Calculated properties

At the HSE06+D3(BJ) level, Al2SSe2 (C2/m, No. 12) shows a calculated band gap of 2.83 eV. According to hybrid DFT (HSE06), NaScMnCl6 (P312, No. 149) has a calculated band gap of 4.59 eV. According to DFT (PBEsol), YTiGe (P4/nmm) (on the lattice of YZrGe) has a calculated band gap of 0.00 eV. According to PBEsol+DMFT, CrNi3 (Pm-3m) (on the lattice of CrIr3) has a calculated band gap of 0.00 eV. At the hybrid DFT (HSE06) level, BaCaBeN2 (Cmcm, No. 63) shows a calculated band gap of 1.92 eV. At the PBEsol+SOC level, TaNbPt4Al6 (I4/mmm, No. 139) shows a calculated band gap of 0.00 eV. According to rev-vdW-DF2, HfZrTi2Ta4Ge4 (Amm2) (at 16 GPa) has a calculated band gap of 0.00 eV. At the DFT (r2SCAN) level, TaMoCN (Pmn21) (on the lattice of TaNbCN) shows a calculated band gap of 0.00 eV. According to DFT (LDA), Zr4V3CrGe4 (C2/m, No. 12) (at 10 GPa) has a calculated band gap of 0.00 eV. According to hybrid DFT (HSE06), LiInSe2 (LISe) (P-4m2, No. 115) (on the lattice of LiGaSe2) has a calculated band gap of 2.54 eV. In the lab, unstrained LiInSe2 (orthorhombic, Pna21) shows a band gap of 2.86 eV (direct). At the hybrid DFT (HSE06) level, Na2CdSiSeTe3 (Cm, No. 8) shows a calculated band gap of 1.31 eV. At the B3PW91 level, ordered Hf0.5Zr0.5O2 (P-4m2, No. 115) shows a calculated band gap of 6.23 eV. At the WC level, cubic dirubidium sulfide shows a calculated band gap of 2.07 eV. According to hybrid DFT (HSE06), Ta3Ni2 (I4/mmm, No. 139) has a calculated band gap of 0.00 eV. According to HSE12s, TaZrV2N4 (Pmm2, No. 25) has a calculated band gap of 0.00 eV. According to DFT (LDA), La4Ga2Pb3Ge3 (C2, No. 5) has a calculated band gap of 0.00 eV. According to hybrid DFT (HSE06), ordered Mg0.75Zn0.25O (C2/m, No. 12) (+1.6% biaxial strain in the (010) plane, other dimensions held) has a calculated band gap of 4.88 eV. At the DFT (PBEsol) level, hexagonal zinc telluride (P63mc, No. 186) (+3.6% shear strain between [1-100] and [11-20]) shows a calculated band gap of 1.19 eV. Experiment gives ZnTe (P63mc) a band gap of 2.3 eV (nanostructure, micro-photoluminescence of single nanowires at room temperature). According to r2SCAN+SOC, V2Pd (Fmmm, No. 69) has a calculated band gap of 0.00 eV. At the DFT (PBEsol) level, ZrCu2Ge (P63/mmc, No. 194) shows a calculated band gap of 0.00 eV. According to DFT (PBEsol), ordered Ga0.5Al0.5As (Pmm2, No. 25) (on the lattice of GaAlP2) has a calculated band gap of 1.04 eV. According to AM05, SrRhF6 (R-3, No. 148) has a calculated band gap of 0.00 eV. According to OFR2, LaNiP (I41md, No. 109) (on the lattice of LaNiAs) has a calculated band gap of 0.00 eV. At the DFT (LDA) level, CsAgLi2Sn2S4 (Cm, No. 8) (on the lattice of CsKLi2Sn2S4) shows a calculated band gap of 0.99 eV. According to DFT (PBEsol), Ba2MgIn3 (Cm, No. 8) (-1.5% biaxial strain in the (001) plane) has a calculated band gap of 0.00 eV. According to GW (G0W0 from r2SCAN), MgSnO3 (magnesium metastannate) (C2/m, No. 12) has a calculated band gap of 4.40 eV. When MgSnO3 (phase not stated) is measured, the optical gap is 3.38 eV (film, direct allowed, spray-deposited from 1:1 Mg:Sn solution, annealed at 500 C, Tauc plot). According to hybrid DFT (HSE06), α-WSnO4 (+1% biaxial strain in the (001) plane) (remark: doubtful: two programs disagree under PBEsol) has a calculated band gap of 2.46 eV. As measured, unstrained WSnO4 (α, orthorhombic, Pnna) has a band gap of 1.7 eV. According to revTPSS, Sn3S2Se (P4/mmm, No. 123) (on the lattice of Pb3S2Se) has a calculated band gap of 0.00 eV. According to hybrid DFT (HSE06), MgCdZn2S4 (I-42m, No. 121) has a calculated band gap of 3.21 eV. According to HISS, L12 ZrAl3 (Pm-3m) has a calculated band gap of 0.00 eV. Experiment gives ZrAl3 (tetragonal, I4/mmm) a band gap of 0 eV (a metal, no gap). At the hybrid DFT (HSE06) level, Zr2TiAu (P4/mmm, No. 123) (+1.6% biaxial strain in the (100) plane) shows a calculated band gap of 0.00 eV. According to hybrid DFT (HSE06), MgCd2Zn2S5 (Imm2, No. 44) has a calculated band gap of 2.75 eV.